{"compound": "CuNiCo2O4", "space_group": "P2/m", "method": "r2SCAN+U", "ΔE_f [eV per atom]": -1.09}
{"compound": "BiBr2Cl", "space_group": "C2/m", "method": "r2SCAN+rVV10", "ΔE_f [eV per atom]": -0.94}
{"compound": "K2NaInP2", "space_group": "Ibam", "method": "vdW-DF3-opt2", "ΔE_f [eV per atom]": -0.47}
{"compound": "Li4ScTaN4", "space_group": "P2/m", "method": "r2SCAN", "ΔE_f [eV per atom]": -1.22}
{"compound": "Pb(SCN)2", "space_group": "C2/c", "method": "r2SCAN", "ΔE_f [eV per atom]": 0.06, "experimental value": "formation enthalpy 115.06 kJ/mol"}
{"compound": "CsBaSn4", "space_group": "F-43m", "method": "r2SCAN", "ΔE_f [eV per atom]": -0.36}
{"compound": "Zr3N", "space_group": "P6_3/mmc", "method": "PBEsol", "ΔE_f [eV per atom]": -0.96}
{"compound": "LiNiH3", "space_group": "Cmmm", "method": "r2SCAN", "ΔE_f [eV per atom]": -0.03}
{"compound": "CdGeSiO5", "space_group": "C2/c", "method": "HSE06", "ΔE_f [eV per atom]": -1.93}
{"compound": "CaSn3Te4", "space_group": "Pm-3m", "method": "r2SCAN", "ΔE_f [eV per atom]": -0.68}
{"compound": "PbTiSiO5", "space_group": "C2/c", "method": "r2SCAN", "ΔE_f [eV per atom]": -2.71}
{"compound": "cubic Laves phase HfW2", "method": "r2SCAN", "ΔE_f [eV per atom]": -0.17}
{"compound": "Li3LuF6", "space_group": "R3", "method": "r2SCAN+rVV10", "ΔE_f [eV per atom]": -3.62}
{"compound": "La4Si3", "space_group": "Cmcm", "method": "r2SCAN", "ΔE_f [eV per atom]": -0.71}
{"compound": "KTa3S6", "space_group": "P-62m", "method": "vdW-DF-cx", "ΔE_f [eV per atom]": -1.28}
{"compound": "K3TaSe4", "space_group": "Pnma", "method": "r2SCAN+rVV10", "ΔE_f [eV per atom]": -1.32}
{"compound": "L12 YPd3", "method": "PBE", "ΔE_f [eV per atom]": -0.86, "experimental value": "formation enthalpy -316 kJ/mol (direct synthesis calorimetry)"}
{"compound": "KPt2N", "space_group": "P4/mmm", "method": "r2SCAN", "ΔE_f [eV per atom]": 0.09}
{"compound": "LiHf2N3", "space_group": "C2/m", "method": "optB86b-vdW", "ΔE_f [eV per atom]": -1.69}
{"compound": "AlHf2SbTe2", "space_group": "P-4m2", "method": "r2SCAN+rVV10", "ΔE_f [eV per atom]": -0.72}
{"compound": "AgGaSnS4", "space_group": "I-4", "method": "r2SCAN", "ΔE_f [eV per atom]": -0.55}
{"compound": "Zr3O", "space_group": "R-3c", "method": "r2SCAN+rVV10", "ΔE_f [eV per atom]": -1.55}
{"compound": "magnesium tin nitride", "space_group": "Pmc2_1", "method": "HSE06", "ΔE_f [eV per atom]": -0.36}
{"compound": "Li11N2S2", "space_group": "R-3m", "method": "r2SCAN", "ΔE_f [eV per atom]": -0.75}